Relaxed structures from a DFT study of B on Te's site in GeTe (R3m)

They can include metastable forms and reference structures, such as a clean host or a free molecule. Learned potentials proposed many of the starting structures, and made any amorphous part.

A periodic cell (BGe25Te24, charge -1), relaxed in DD-RSH-CAM:
50
Lattice="0 0 -10.8076 10.4285 6.0209 -3.6025 0 -12.0418 -3.6025" pbc="T T T"
Ge 8.683 -5.2 -13.888
Te 0.006 -9.628 -13.001
Te 2.115 -6.029 -12.958
Te 4.17 -2.368 -12.981
Te 6.288 1.213 -12.996
Te 6.257 -6.048 -12.897
Te 8.421 -2.423 -12.874
Te 8.377 4.836 -12.826
Ge 10.25 -4.329 -11.264
Ge 2.325 -10.696 -11.138
Ge 6.415 3.702 -11.057
Ge 6.145 -3.535 -11.018
Ge 0.009 -7.194 -10.861
Ge 2.102 -3.651 -10.903
Ge 4.086 -0.053 -10.925
Ge 8.355 -0.071 -10.879
Ge 4.137 -7.226 -10.818
Ge 10.266 4.093 -10.29
Te 4.199 -4.789 -9.366
Te 8.318 -4.828 -9.381
Te 2.098 -1.199 -9.396
Te 6.265 -1.177 -9.353
Te 2.096 -8.428 -9.342
Te 0.047 -4.788 -9.334
Te 4.161 2.397 -9.319
Te 8.32 2.421 -9.295
B 9.859 5.692 -8.736
Ge 1.98 -5.939 -7.26
Ge 4.203 -2.42 -7.257
Ge 8.316 -2.377 -7.3
Ge 8.405 4.849 -7.288
Ge 6.299 -6.041 -7.198
Ge 6.244 1.174 -7.213
Te 0.035 -7.249 -5.775
Te 4.195 -7.204 -5.787
Te 8.385 0.006 -5.764
Te 10.409 3.594 -5.782
Te 6.307 -3.589 -5.733
Te 2.11 -3.539 -5.67
Te 4.178 0.009 -5.742
Te 6.223 3.594 -5.662
Ge 1.373 -1.001 -4.066
Ge 0.012 -4.952 -3.813
Ge 4.224 2.439 -3.761
Ge 1.998 -8.483 -3.719
Ge 4.12 -4.77 -3.674
Ge 6.278 -1.34 -3.658
Ge 8.347 2.454 -3.598
Te 2.061 1.187 -2.138
Ge 0.162 0.093 -0.264

A periodic cell (BGe25Te24, charge -2, net moment 1 μB), relaxed in DD-RSH-CAM with forces of up to 0.14 eV/Å left:
50
Lattice="0 0 -10.8076 10.4285 6.0209 -3.6025 0 -12.0418 -3.6025" pbc="T T T"
Te 8.405 -7.175 -16.568
Ge 6.215 -8.441 -14.498
Ge 8.817 -5.076 -14.07
Te 0.046 -9.64 -12.97
Te 4.208 -9.6 -12.966
Te 2.139 -5.983 -12.961
Te 6.324 1.253 -12.957
Te 6.336 -6.004 -12.907
Te 4.214 -2.369 -12.94
Te 8.448 -2.409 -12.935
Ge 10.383 -4.197 -11.388
Ge 6.167 -3.596 -10.998
Ge 0.017 -7.177 -10.883
Ge 4.147 -7.234 -10.939
Ge 2.069 -3.58 -10.907
Ge 4.109 0.01 -10.937
Ge 8.368 -0.002 -10.858
Ge 8.22 -7.285 -10.842
Ge 1.753 -11.011 -10.579
Ge 10.425 4.178 -10.466
Te 0.056 -4.779 -9.356
Te 4.193 -4.777 -9.392
Te 8.396 -4.825 -9.442
Te 6.306 -1.155 -9.359
Te 2.092 -1.137 -9.364
B 0.149 -11.938 -9.336
Te 2.124 -8.383 -9.328
Te 6.234 -8.427 -9.309
Te 8.385 2.488 -9.306
Ge 10.401 -6.021 -7.384
Ge 10.383 1.143 -7.395
Ge 1.988 -6.009 -7.279
Ge 6.293 -6.022 -7.299
Ge 4.206 -2.394 -7.282
Ge 8.345 -2.417 -7.306
Ge 6.225 1.209 -7.336
Ge 4.135 -9.639 -7.239
Te 4.235 -7.169 -5.75
Te 6.304 -3.561 -5.755
Te 8.378 0.018 -5.789
Te 2.118 -10.808 -5.745
Te 0.041 -7.188 -5.737
Te 2.124 -3.497 -5.733
Te 4.213 0.034 -5.728
Ge 1.54 -0.929 -4.188
Ge 2.052 -8.47 -3.733
Ge 4.17 -4.772 -3.653
Ge 6.209 -1.274 -3.676
Ge 8.346 2.463 -3.698
Te 0.008 -2.34 -2.239

A periodic cell (BGe25Te24, charge -3), relaxed in DD-RSH-CAM:
50
Lattice="0 0 -10.8076 10.4285 6.0209 -3.6025 0 -12.0418 -3.6025" pbc="T T T"
Te 10.426 -3.638 -16.543
Ge 10.387 -1.163 -14.444
Ge 8.757 -5.135 -14.092
Te 2.105 -6.053 -12.968
Te 6.262 1.208 -12.962
Te 8.38 4.83 -12.954
Te 6.298 -6.069 -12.882
Te 4.145 -2.414 -12.944
Te 8.371 -2.443 -12.926
Ge 8.897 -6.891 -11.456
Ge 6.162 -3.582 -10.989
Ge 2.024 -3.566 -10.921
Ge 10.405 -3.618 -10.871
Ge 4.102 -0.019 -10.886
Ge 8.323 0.006 -10.911
Ge 6.194 3.574 -10.861
Ge 4.145 -7.279 -10.836
Ge 10.385 3.956 -10.57
Te 4.151 -4.81 -9.379
Te 8.357 -4.822 -9.389
Te 6.256 -1.19 -9.38
Te 4.161 2.392 -9.351
Te 2.052 -8.472 -9.309
Te -0.001 -4.789 -9.327
Te 2.063 -1.202 -9.338
Te 8.32 2.411 -9.282
B 10.423 5.837 -9.334
Ge 4.267 -9.558 -7.417
Ge 2.032 -6.016 -7.334
Ge 6.27 -6.032 -7.265
Ge 8.345 -2.466 -7.3
Ge 10.37 1.211 -7.259
Ge 4.183 -2.453 -7.232
Ge 6.18 1.237 -7.247
Ge 1.594 0.883 -6.895
Te 0.002 -7.225 -5.771
Te 4.188 -7.226 -5.759
Te 10.402 3.626 -5.789
Te 2.109 -3.622 -5.715
Te 6.303 -3.633 -5.728
Te 4.119 -0.033 -5.695
Te 8.331 -0.021 -5.742
Te 6.23 3.585 -5.683
Ge 1.575 -0.926 -4.151
Ge 0.007 -12.009 -3.78
Ge 2.036 -8.495 -3.695
Ge 4.169 -4.796 -3.663
Ge 8.32 2.459 -3.707
Ge 6.186 -1.262 -3.636
Te 2.067 1.188 -2.186

A periodic cell (BGe25Te24, charge -2, net moment 1 μB), relaxed in DD-RSH-CAM:
50
Lattice="0 0 -10.8076 10.4285 6.0209 -3.6025 0 -12.0418 -3.6025" pbc="T T T"
Te 8.388 -7.197 -16.567
Ge 10.402 -1.156 -14.444
Ge 8.75 -5.067 -14.036
Te 0.023 -9.657 -12.965
Te 2.142 -6.033 -12.975
Te 4.169 -2.386 -12.977
Te 6.287 1.232 -12.957
Te 6.317 -6.043 -12.872
Te 8.392 -2.397 -12.904
Ge 8.864 -6.922 -11.34
Ge 10.42 -4.075 -11.21
Ge 6.184 -3.567 -10.983
Ge 4.195 -7.269 -10.858
Ge 2.053 -3.57 -10.905
Ge 4.114 -0.011 -10.924
Ge 8.378 0.006 -10.869
Ge 6.222 3.593 -10.897
Ge 1.623 -11.103 -10.418
Ge 10.412 4.084 -10.442
Te 4.188 -4.788 -9.383
Te 8.351 -4.805 -9.413
Te 2.077 -1.171 -9.362
Te 6.276 -1.148 -9.369
Te 4.186 2.417 -9.369
Te 2.07 -8.443 -9.301
Te 6.255 -8.429 -9.261
Te 0.029 -4.773 -9.323
Te 8.353 2.472 -9.271
Ge 4.283 -9.567 -7.382
Ge 10.415 -6.026 -7.412
Ge 6.28 -6.058 -7.287
Ge 1.994 -6.03 -7.274
Ge 8.361 -2.456 -7.301
Ge 6.227 1.248 -7.255
Ge 4.197 -2.452 -7.238
Te 0.017 -7.244 -5.78
Te 4.209 -7.21 -5.752
Te 8.374 0 -5.779
Te 2.117 -3.575 -5.7
Te 6.308 -3.607 -5.721
Te 4.148 -0.006 -5.698
B 0.01 0.004 -5.522
Ge 1.657 -0.967 -4.031
Ge 0.001 -4.896 -3.772
Ge 2.045 -8.477 -3.722
Ge 4.194 -4.786 -3.663
Ge 6.203 -1.276 -3.665
Ge 8.32 2.453 -3.689
Te 0.014 -2.409 -2.209
Te 2.114 1.218 -2.186

A periodic cell (BGe25Te24, charge +1), relaxed in DD-RSH-CAM with forces of up to 0.13 eV/Å left:
50
Lattice="0 0 -10.8076 10.4285 6.0209 -3.6025 0 -12.0418 -3.6025" pbc="T T T"
Ge 10.427 -5.97 -17.986
Te 10.393 -3.571 -16.55
Te 8.304 -7.165 -16.467
Ge 6.228 -8.405 -14.593
Ge 10.409 -1.159 -14.418
Ge 8.32 2.393 -14.399
Ge 8.516 -5.636 -14.013
Te 2.072 -5.992 -12.984
Te 6.03 -6.005 -13.006
Te 4.113 -2.336 -13.01
Te 4.123 -9.628 -12.95
Te 8.323 -2.423 -12.933
Te 6.228 1.262 -12.93
Te 10.42 1.25 -12.934
Ge 8.288 -0.21 -11.138
Ge 4.206 -7.192 -10.887
Ge 6.271 -3.644 -10.926
Ge 4.113 -0.049 -10.894
Ge 2.118 -3.636 -10.805
Te 6.438 -8.313 -9.495
Te 2.125 -8.395 -9.377
Te 8.402 -4.751 -9.381
Te 6.258 -1.2 -9.431
Te 10.418 -1.183 -9.425
Te 8.293 2.562 -9.406
Te 4.204 -4.81 -9.324
Te 2.086 -1.17 -9.349
B 9.187 4.774 -9.128
Ge 2.344 1.347 -7.487
Ge 4.134 -9.584 -7.293
Ge 0.047 -9.509 -7.271
Ge 2.063 -5.999 -7.339
Ge 4.225 -2.407 -7.26
Ge 6.335 1.21 -7.303
Ge 6.25 -5.991 -7.238
Ge 8.327 -2.354 -7.234
Ge 8.653 4.891 -7.096
Ge 0.075 -2.161 -6.906
Te 2.114 -10.784 -5.779
Te 4.127 -7.164 -5.782
Te 4.242 0.077 -5.801
Te 2.124 -3.616 -5.742
Te 6.278 -3.547 -5.731
Te 8.368 0.058 -5.731
Ge 1.979 -8.461 -3.703
Ge 0.004 -4.776 -3.663
Ge 4.077 -4.783 -3.72
Ge 2.062 -1.235 -3.71
Ge 6.247 -1.214 -3.676
Te 0.106 -2.421 -2.051

A periodic cell (BGe25Te24, charge -1, net moment 2 μB), relaxed in DD-RSH-CAM:
50
Lattice="0 0 -10.8076 10.4285 6.0209 -3.6025 0 -12.0418 -3.6025" pbc="T T T"
Te 10.417 -3.622 -16.597
Te 8.347 -7.214 -16.426
Ge 6.407 -8.331 -14.634
Ge 10.423 -1.175 -14.457
Ge 8.741 -5.146 -13.869
Te 4.134 -9.646 -12.857
Te 2.117 -6.027 -12.94
Te 6.26 -6.037 -12.877
Te 4.165 -2.368 -12.935
Te 8.417 -2.414 -12.859
Te 6.276 1.21 -12.948
B 10.064 -6.213 -12.421
Ge 10.305 -4.255 -11.258
Ge 2.282 -10.709 -11.1
Ge 8.546 -7.094 -11.064
Ge 6.149 -3.548 -10.978
Ge 2.069 -3.64 -10.923
Ge 4.074 -0.033 -10.919
Ge 8.348 -0.042 -10.856
Ge 4.161 -7.229 -10.819
Ge 10.329 4.148 -10.263
Te 4.184 -4.785 -9.352
Te 8.312 -4.807 -9.362
Te 2.063 -1.19 -9.388
Te 2.081 -8.43 -9.315
Te 0.033 -4.811 -9.343
Te 6.256 -1.154 -9.332
Te 8.32 2.44 -9.275
Te 6.229 -8.43 -9.235
Ge 4.288 -9.553 -7.381
Ge 10.421 1.099 -7.378
Ge 8.301 -2.391 -7.319
Ge 1.965 -5.97 -7.245
Ge 6.265 -6.042 -7.221
Ge 4.189 -2.413 -7.249
Ge 6.243 1.215 -7.216
Te 8.368 0.013 -5.752
Te 10.409 3.601 -5.762
Te 2.075 -10.833 -5.723
Te 0.018 -7.231 -5.728
Te 4.176 -7.191 -5.741
Te 6.273 -3.57 -5.738
Te 2.105 -3.526 -5.656
Te 4.159 0.016 -5.715
Ge 1.454 -0.968 -4.053
Ge 0.127 -11.958 -3.892
Ge 1.999 -8.481 -3.713
Ge 4.126 -4.768 -3.653
Ge 6.229 -1.317 -3.642
Ge 8.318 2.441 -3.621

A periodic cell (BGe25Te24, charge -1), relaxed in DD-RSH-CAM:
50
Lattice="0 0 -10.8076 10.4285 6.0209 -3.6025 0 -12.0418 -3.6025" pbc="T T T"
Te 8.354 -7.205 -16.423
Ge 6.419 -8.324 -14.659
Ge 8.689 -5.171 -13.888
Te 0.006 -9.618 -12.982
Te 4.179 -2.355 -12.975
Te 6.304 1.228 -13.002
Te 4.126 -9.648 -12.895
Te 2.107 -6.017 -12.93
Te 6.276 -6.04 -12.869
Te 8.426 -2.412 -12.86
B 9.899 -6.314 -12.331
Ge 10.262 -4.3 -11.248
Ge 2.315 -10.693 -11.123
Ge 6.149 -3.519 -10.999
Ge 0.006 -7.181 -10.853
Ge 8.431 -7.162 -10.938
Ge 2.093 -3.638 -10.896
Ge 4.075 -0.053 -10.905
Ge 8.343 -0.057 -10.855
Ge 4.141 -7.215 -10.807
Ge 10.284 4.111 -10.286
Te 8.319 -4.813 -9.382
Te 2.092 -1.186 -9.38
Te 2.088 -8.419 -9.322
Te 0.044 -4.769 -9.33
Te 4.202 -4.771 -9.349
Te 6.26 -1.167 -9.327
Te 8.325 2.455 -9.267
Te 6.223 -8.435 -9.239
Ge 4.268 -9.565 -7.403
Ge 1.986 -5.929 -7.264
Ge 4.203 -2.408 -7.25
Ge 8.314 -2.372 -7.293
Ge 6.293 -6.024 -7.209
Ge 6.242 1.191 -7.204
Te 0.039 -7.225 -5.769
Te 4.204 -7.178 -5.796
Te 10.409 3.61 -5.78
Te 2.06 -10.839 -5.723
Te 6.31 -3.58 -5.728
Te 2.113 -3.52 -5.656
Te 4.171 0.016 -5.72
Te 8.387 0.022 -5.746
Ge 1.398 -0.986 -4.042
Ge 0.168 -11.932 -3.88
Ge 0.016 -4.937 -3.794
Ge 1.981 -8.469 -3.699
Ge 4.111 -4.768 -3.651
Ge 6.276 -1.319 -3.663
Ge 8.347 2.459 -3.606
